Simulation summary

- HfZrRh2Pd2Ag2 (Pmmm), 1 + 1 superlattice: SOGGA volume 15.6 Å³ per atom
- Ni<sub>2</sub>GaSnAl (P2/c), superlattice period 2 + 2: HSE12s volume 14.8 Å³ per atom
- A15 V<sub>3</sub>Pd: GAM volume 14.1 Å³ per atom; vs measured: volume = 13.96 Å³/atom (diffraction)
- FeRhPt (I4mm): PET-OMat-S (machine-learned potential) (remark: not the ground state) volume 13.3 Å³ per atom
- AgCu3Au3In (P3m1), 2 + 2 superlattice: PET-MAD-S 1.6 (machine-learned potential) volume 16.0 Å³ per atom
- CoNi3Se4 (P-43m): PET-OMat-S (machine-learned potential) volume 18.9 Å³ per atom
- Nb<sub>2</sub>IrPtSi<sub>2</sub> (Pmc2<sub>1</sub>), superlattice period 1 + 1: r²SCAN volume 15.0 Å³ per atom
- Ba<sub>4</sub>SbBiO (I4mm): HSE volume 37.1 Å³ per atom
- FeNiZn4Cd2 (P4/mmm): PET-OMat-S (machine-learned potential) volume 15.2 Å³ per atom
- HoGa<sub>2</sub> (Fd-3m): MACE-MPA-0 (machine-learned potential) volume 19.5 Å³ per atom; vs measured: HoGa2 (P6/mmm): volume = 20.51 Å³/atom (diffraction)
- Ba4Hg3Ga (Pmm2): GGA-PBEsol volume 35.2 Å³ per atom
- Sc<sub>8</sub>FeRuCo<sub>2</sub> (P2<sub>1</sub>2<sub>1</sub>2), superlattice period 2 + 2: GGA-PBEsol volume 18.2 Å³ per atom